DFT results

formula & symmetry & case & observed & functional & remark & result \\
\hline
tetragonal KNaLi$_2$S$_2$ & P4mm & neutral S vacancy (V$_{\mathrm{S}}$) (site 2 of 2), 24-atom host supercell & - & HSE06 hybrid DFT & - & theoretical maximum bandgap in the neighbourhood of the Fermi energy 2.291 eV; theoretical energy of the lowest unoccupied state relative to the highest occupied state 0.982 eV \\
rhombohedral NaSr$_3$Be$_3$B$_3$O$_9$F$_4$ & R3m & - & - & HSE06 hybrid DFT & - & theoretical maximum bandgap in the neighbourhood of the Fermi energy 6.699 eV; theoretical energy of the lowest unoccupied state relative to the highest occupied state 6.699 eV \\
scheelite-type calcium tungstate & - & Sr on the Ca site (Sr$_{\mathrm{Ca}}$), dopant: Sr, 25% & - & HSE06 hybrid DFT & - & theoretical maximum bandgap in the neighbourhood of the Fermi energy 5.674 eV; theoretical energy of the lowest unoccupied state relative to the highest occupied state 5.674 eV \\
NiTe2V2O10 & P-1 & - & - & r2SCAN meta-GGA & - & theoretical maximum bandgap in the neighbourhood of the Fermi energy 1.301 eV; theoretical energy of the lowest unoccupied state relative to the highest occupied state 1.301 eV \\
half-Heusler TiPtGe & F-43m & - & - & DD-r²SCANH & - & theoretical maximum bandgap in the neighbourhood of the Fermi energy 1.369 eV; theoretical energy of the lowest unoccupied state relative to the highest occupied state 1.369 eV \\
Sn2Ge3Si7 & Pm & - & - & BEEF-vdW & - & theoretical maximum bandgap in the neighbourhood of the Fermi energy 0.488 eV; theoretical energy of the lowest unoccupied state relative to the highest occupied state 0.488 eV \\
WO3 & P63/mcm & P substituting for O (next to 1 W), 1 in 18 & undoped WO3 (phase not stated): band gap 2.6 eV (direct) & DD-r²SCANH & doubtful & theoretical maximum bandgap in the neighbourhood of the Fermi energy 1.555 eV \\
theta-alumina & - & - & band gap 7.4 eV (θ) & B3LYP & - & theoretical maximum bandgap in the neighbourhood of the Fermi energy 7.072 eV; theoretical energy of the lowest unoccupied state relative to the highest occupied state 7.072 eV \\
B-type Sc2O3 & C2/m & Na substituting for Sc (site 3 of 3), 1 in 12 & undoped Sc2O3 (cubic, Ia-3): band gap 6.0 eV & revM11 & doubtful: a hybrid seldom loses a moment, so this one has probably kept a false state from its start & theoretical maximum bandgap in the neighbourhood of the Fermi energy 7.351 eV; theoretical energy of the lowest unoccupied state relative to the highest occupied state 7.351 eV; total magnetic moment per cell 0.001 μB; largest local magnetic moment (spin contribution) 0.708 μB \\
orthorhombic Sr$_2$SnO$_4$ (strontium orthostannate) & Cmce & Br on the O site (Br$_{\mathrm{O}}$) (4-fold site), 1 out of 16 & undoped Sr2SnO4 (Cmce): optical gap 4.6 eV (roughly, at an unstated temperature, by optical absorption) & HSE06 hybrid DFT & - & theoretical maximum bandgap in the neighbourhood of the Fermi energy 3.107 eV; theoretical energy of the lowest unoccupied state relative to the highest occupied state 0.000 eV \\
cubic barium zirconate & - & - & band gap 5.3 eV (cubic perovskite) & B1WC & - & theoretical maximum bandgap in the neighbourhood of the Fermi energy 4.539 eV; theoretical energy of the lowest unoccupied state relative to the highest occupied state 4.539 eV \\
SnGe15 & Cm & - & - & r²SCAN0 & - & theoretical maximum bandgap in the neighbourhood of the Fermi energy 0.864 eV; theoretical energy of the lowest unoccupied state relative to the highest occupied state 0.864 eV \\
In5Al2Sb7 & P1 & neutral Sb vacancy (site 4 of 4), 28-atom cell & - & HLE16 & - & theoretical maximum bandgap in the neighbourhood of the Fermi energy 0.253 eV; theoretical energy of the lowest unoccupied state relative to the highest occupied state 0.000 eV \\
monoclinic LaGaSe$_2$ & Pm & Te on the Se site (Te$_{\mathrm{Se}}$) (next to 1 Ga), dopant: Te, 4.17% & - & r2SCAN meta-GGA & - & theoretical maximum bandgap in the neighbourhood of the Fermi energy 0.819 eV; theoretical energy of the lowest unoccupied state relative to the highest occupied state 0.819 eV \\
monoclinic GeSb$_4$S$_7$ & P2$_1$/m & Cl on the S site (Cl$_{\mathrm{S}}$) (site 6 of 7), 1 out of 28 & - & HSE06 hybrid DFT & - & theoretical maximum bandgap in the neighbourhood of the Fermi energy 1.354 eV; theoretical energy of the lowest unoccupied state relative to the highest occupied state 0.000 eV \\
orthorhombic PdPS (palladium phosphide sulfide) & Pbcn & - & band gap 1.4 eV (single crystal, 300 to 450 K, thermal gap, twice the activation energy, resistivity vs temperature) & r²SCAN+rVV10+SOC & - & theoretical maximum bandgap in the neighbourhood of the Fermi energy 1.021 eV; theoretical energy of the lowest unoccupied state relative to the highest occupied state 1.021 eV \\
trigonal CdZn$_5$Te$_6$ & P3m1 & neutral Zn self-interstitial (Zn$_{\mathrm{i}}$), 36-atom host supercell & - & DD-RSH-CAM & - & theoretical maximum bandgap in the neighbourhood of the Fermi energy 1.437 eV; theoretical energy of the lowest unoccupied state relative to the highest occupied state 1.437 eV \\
orthorhombic CdZnGeO$_4$ & I2$_1$2$_1$2$_1$ & neutral Ge self-interstitial (Ge$_{\mathrm{i}}$), 28-atom host supercell & - & DFT (PBEsol) & doubtful & theoretical maximum bandgap in the neighbourhood of the Fermi energy 0.565 eV \\
tetragonal Al$_2$AsSb & I-42d & Ga on the Al site (Ga$_{\mathrm{Al}}$), dopant: Ga, 3.12% & - & LAK & - & theoretical maximum bandgap in the neighbourhood of the Fermi energy 1.825 eV; theoretical energy of the lowest unoccupied state relative to the highest occupied state 1.825 eV \\
ramsdellite titanium dioxide & - & Ge on the Ti site (Ge$_{\mathrm{Ti}}$), 1 out of 8 & undoped TiO2 (anatase, I41/amd): band gap 3.2 eV (bulk value) & HSE06 hybrid DFT & - & theoretical maximum bandgap in the neighbourhood of the Fermi energy 4.200 eV; theoretical energy of the lowest unoccupied state relative to the highest occupied state 4.200 eV \\
monoclinic Cu$_2$SiS$_3$ & - & - & band gap 2.56 eV (powder) & DSH & - & theoretical maximum bandgap in the neighbourhood of the Fermi energy 2.913 eV; theoretical energy of the lowest unoccupied state relative to the highest occupied state 2.913 eV \\
monoclinic In$_3$GaSe$_4$ & Cm & Hg on the In site (Hg$_{\mathrm{In}}$) (site 3 of 3), 1 out of 12 & - & HSE06+D3(BJ) & - & theoretical maximum bandgap in the neighbourhood of the Fermi energy 0.982 eV; theoretical energy of the lowest unoccupied state relative to the highest occupied state 0.000 eV \\
monoclinic Ga$_3$Al$_2$P$_2$As$_3$ & C2 & - & - & vdW-DF2 & - & theoretical maximum bandgap in the neighbourhood of the Fermi energy 1.390 eV; theoretical energy of the lowest unoccupied state relative to the highest occupied state 1.390 eV \\
Li2VGeO5 & P4/nmm & Mg substituting for Li, 25% Mg & - & HISS & doubtful & theoretical maximum bandgap in the neighbourhood of the Fermi energy 3.343 eV \\